DFT results

TaNi2B4 (Immm) by r²SCAN -> cell volume per atom 8.6 Å³/atom
Ga2Cu2YMg (P-3m1, trigonal) by r²SCAN+rVV10 -> cell volume per atom 17.2 Å³/atom
PdLa2Te (R-3m, rhombohedral) by PBEsol -> cell volume per atom 30.0 Å³/atom
ZrZnNi4 (F-43m), at 2.5 GPa by HSE12s -> cell volume per atom 12.4 Å³/atom
CoFeBa4O6 (C2/m, monoclinic) by r²SCAN+rVV10 -> cell volume per atom 16.8 Å³/atom
tetragonal YC2 (I4/mmm, tetragonal), +2% [110] uniaxial strain, lateral dimensions fixed by MS2 -> N(E) within ~0.2 eV of E_F 0.257 states/eV per atom, mean Fermi velocity ⟨v_F⟩ 9.252 10⁵ m/s
Be2Zn2TeSe3 (Pm), +2% biaxial strain in the (100) plane, other dimensions held by HSE12 -> calculated energy gap 2.55 eV
Cd2STe (Pmn21), at 0.5 GPa by HSE06 -> cell volume per atom 29.7 Å³/atom
PbAg2O2 (C2/c, monoclinic), -2.4% (010) biaxial strain by PET-OMat-S (machine-learned potential) -> cell volume per atom 18.3 Å³/atom; vs measured: unstrained PbAg2O2 (C2/c): volume = 17.30 Å³/atom (diffraction)
IrIn6 (P4/mmm), at 3 GPa by PBEsol -> lowest optical phonon frequency at Γ (imaginary shown as negative) 40.90 cm^-1
PtNiIr10 (I4/mmm, tetragonal) by r²SCAN -> cell volume per atom 14.0 Å³/atom
RaTe (Fm-3m, cubic) by r²SCAN (remark: without LO-TO splitting) -> highest Γ-point phonon frequency 80 cm^-1
CdLaSn (P63/mmc) by r²SCAN+SOC -> ΔE_f -0.66 eV per atom
beta-HfNBr by HSE06+D3(BJ) -> maximum zone-centre vibrational frequency of the computational cell 734.5 cm^-1
Al3PAs2 (Imm2) by PBEsol -> hole conductivity effective mass (directional harmonic mean) 0.271 mₑ, shear modulus (VRH average) 41.46 GPa, Young's modulus (Voigt–Reuss–Hill average) 105.5 GPa, isotropic Poisson ratio (VRH) 0.272, calculated Vickers hardness (empirical relation) 6.260 GPa
HfSi3C4 (P-4m2, tetragonal) by AK13 -> calculated energy gap 1.28 eV
Al4N2AsSb (Pmm2, orthorhombic) by SCAN -> N(E) within ~0.4 eV of E_F 0.173 states/eV per atom
Sn2ZrSiO6 (R3) by r²SCAN+rVV10 -> hole conductivity effective mass (directional harmonic mean) 0.481 mₑ
ZnCdSi2P3As (P1) by r²SCAN+rVV10 -> cell volume per atom 20.5 Å³/atom
Zr2CN (I4_1/amd, tetragonal) by r²SCAN -> resistivity ρ at 300 K 13.8 μΩ cm
Rh2CoNi (C2/m) by PBEsol -> cell volume per atom 12.2 Å³/atom
MnGaAl2 (I4/mmm) by HISS -> magnetic moment 0.93 μ_B/atom
CdCu2GeS2Se2 (Fmm2, orthorhombic), -1.2% (001) biaxial strain by HSE06 -> lattice parameter a 7.863 Å, b-axis length 7.926 Å, c lattice constant 11.04 Å, ρ 5.157 g cm⁻³, average nearest-neighbor distance ⟨d_NN⟩ 2.335 Å, shortest center-to-vertex distance in the S coordination polyhedron 2.256 Å
NbLaCa2O6 (R3, rhombohedral), -2% (0001) biaxial strain by HSE06+BSE (remark: doubtful) -> binding energy E_b of the lowest-energy direct exciton 1.072 eV, energy of the first bright exciton 4.653 eV, RI at 589 nm (incl. excitons) 2.140